First-principles data

We ran PBEsol on Y2ScGaN4 [No. 166] (uniaxial strain ∥ [1-100]: -3%) and found that its harmonic mean of the directional hole effective masses is 0.591 m_0, its elastic strain energy is 8.026 meV/atom and its uniaxial tensile stress (negative in compression) is -7.176 GPa.

We ran HSE06 on a sheet of WSeTe and found that its E_vac − E_VBM is 5.13 eV.

When ScInAlN3 [P3m1] (-0.75% uniaxial strain along [11-20]) is calculated with PBEsol, the computed bandgap is 1.23 eV.

When a 2D sheet of WVS2Te2 (cell parameters taken from WMoS2Te2) is calculated with PBE (remark: doubtful), the electron work function is 4.57 eV.

We ran PBE+D3(BJ) on Cs2AgGaCl6 [No. 164] (uniaxial strain ∥ [0001]: +2.4%) and found that its average electron effective mass is 0.69 m_0.

We ran r²SCAN on RuTeSe [Pmn21] and found that its bulk modulus is 125 GPa.

When Co3In2O2 [No. 166] is calculated with PBEsol, the formation energy is -0.53 eV atom⁻¹.

When FeSiAs [No. 216] is calculated with MACE-MPA-0 (machine-learned potential), the bulk modulus is 110 GPa.

When CsCl-type CaPd [Pm-3m] is calculated with PBE (remark: doubtful), the Fermi velocity averaged over the Fermi surface is 6.517 10⁵ m/s.

We ran PBE on antiperovskite Fe3GaN [No. 221] (spin-restricted) and found that its cell length a is 3.727 Å, its density ρ is 8.059 g/cm3 and its mean NN distance is 2.018 Å. Measurements on Fe3GaN (Pm-3m) find a = 3.797 Å (powder, X-ray diffraction).

We ran PBEsol on IrO2 [P42/mnm] (-2% uniaxial strain along [001]) (remark: without LO-TO splitting) and found that its maximum zone-center phonon frequency (no LO-TO splitting) is 753 cm-1. Experimentally, unstrained IrO2 (rutile, P42/mnm) has a highest zone-centre phonon of 752 cm⁻¹ (Raman scattering).

When Sn2PtSe6 [No. 164] (P = 4.5 GPa) is calculated with PET-OMat-S+D3(BJ) (machine-learned potential), the atomic volume is 21.5 A^3/atom.

When InBPAs [No. 160] is calculated with MS2 (remark: doubtful: it includes the strain energy of another functional's geometry), the formation energy is 0.29 eV atom⁻¹.

When Pb5C4Ge [No. 160] is calculated with PET-MAD-S 1.6 (machine-learned potential), the polycrystalline shear modulus in the Voigt-Reuss-Hill approximation is 30.47 GPa, the VRH Young's modulus is 79.45 GPa, the elastic stiffness coefficient c11 is 116.5 GPa, the elastic stiffness coefficient c12 is 42.28 GPa, the elastic stiffness coefficient c13 is 42.37 GPa and the elastic stiffness coefficient c33 is 120.9 GPa.

When WMoN2 [No. 51] (uniaxial strain ∥ [010]: +2%) is calculated with r²SCAN, the atomic volume is 10.2 A^3/atom.

We ran HSE06 on VNbSe4 [Pmma] and found that its computed bandgap is 0.00 eV.